| Formula | Symmetry | System | Method | Remark | Calculated electronic band gap [eV] | lab value |
|---|---|---|---|---|---|---|
| MoZrN2 | P4/mmm | - | DFT (PBE) | - | 0.00 | - |
| Ga2AsBi | P-4m2 | on the lattice of In2AsBi | DFT (r2SCAN) | - | 0.00 | - |
| Pb3AsPO8 | R3m, No. 160 | pressurized to 4 GPa | PBE0@PBE | - | 5.21 | - |
| MoP | P6_3/mmc, No. 194 | biaxial ε∥ = -1.5%, (10-10) plane | DFT (r2SCAN) | - | 0.00 | unstrained MoP (P-6m2): band gap = 0 eV (a metal, no gap) |
| HfSnS3Se | P3m1, No. 156 | - | r2SCAN+rVV10 | - | 0.75 | - |
| ordered InGa0.5Al0.5O3 | Cm, No. 8 | - | DFT (PBE) | - | 2.14 | - |
| HfWCN | P3m1, No. 156 | - | DFT (r2SCAN) | - | 0.00 | - |
| Hf2Ti3CN4 | C2/m, No. 12 | biaxial ε∥ = +2%, (100) plane | DFT-LDA | - | 0.00 | - |
| La2SbBi | R-3m, No. 166 | - | WC | - | 0.00 | - |
| ordered ZnS0.6Se0.4 | R3m, No. 160 | - | hybrid DFT (HSE06) | - | 2.74 | - |
| MnRu2Co | P3m1, No. 156 | - | DFT (PBEsol) | - | 0.00 | - |
| β-LiAg | Pm-3m, No. 221 | - | TPSS | - | 0.00 | - |
| InGaO3 | R32, No. 155 | - | HSEsol | - | 3.24 | InGaO3 (β-Ga2O3 type, C2/m): band gap = 3.3 eV (approximate) |
| FeCoSn2 | P2_1, No. 4 | - | DFT (PBEsol) | - | 0.00 | - |
| ordered Sn0.5Si0.5O2 | P2, No. 3 | - | DFT (PBE) | - | 2.15 | - |
| RbAgCl2 | P4/mmm, No. 123 | - | rSCAN | - | 1.97 | - |
| La3AlO6 | P3m1, No. 156 | - | DFT (PBEsol) | - | 2.55 | - |
| YSc4GaN6 | P4mm, No. 99 | - | PBE0 | - | 1.70 | - |
| NaLiMn4S8 | F-43m | +1% biaxial strain in the (110) plane | DFT (PBEsol) | - | 0.00 | - |
| Ga6S7 | P2_1/m, No. 11 | - | HSE06@PBE | doubtful: the step to a band edge, which was taken from another method's bands, may not hold here | 0.58 | - |
| cubic perovskite CaTiO3 | - | - | optB88-vdW | - | 1.85 | CaTiO3 (orthorhombic perovskite, Pnma): band gap = 3.5 eV |
| rock-salt CaSe | Fm-3m | +2.4% uniaxial strain along [111], other dimensions held | PBE0 | - | 3.75 | unstrained CaSe (NaCl structure, Fm-3m): band gap = 3.85 eV (2 K, indirect, X-Gamma) |
| KLiHI | P4mm, No. 99 | - | GW (G0W0@PBE) | - | 5.71 | - |
| ordered GeS0.25Se0.25Te0.5 | P2/m, No. 10 | - | optB88-vdW | - | 0.42 | - |
| Co3Pd | C2/m | +1.5% biaxial strain in the (001) plane, other dimensions held | DFT (PBEsol) | - | 0.00 | - |
| CaZn2P2 | P-3m1, No. 164 | biaxial ε∥ = -1.5%, (11-20) plane | HSE06@PBE | - | 1.30 | - |
| ordered Hf0.5Ti0.5Ge0.5Si0.5O4 | I-4m2, No. 119 | - | BLYP | doubtful: the gap is so narrow that the bands may be crossed or inverted | 0.11 | - |
| Sn3Si | P3m1 | - | HSEsol | doubtful: the step to a band edge, which was taken from another method's bands, may not hold here | 0.23 | - |
| NaP2BiSe6 | P2_1, No. 4 | biaxial ε∥ = -0.5%, (001) plane | HSE06@PBE | - | 2.46 | - |
| CrNbS4 | - | sheet, on the lattice of CrNbSe4 | DFT-LDA | - | 0.00 | - |
| Na2ZnS2 | P2_1/c, No. 14 | - | HSE06@PBE | - | 3.31 | - |
| Fe3PbSn | R-3m | +5.4% shear strain between [0001] and [1-100] | DFT (PBE) | - | 0.00 | - |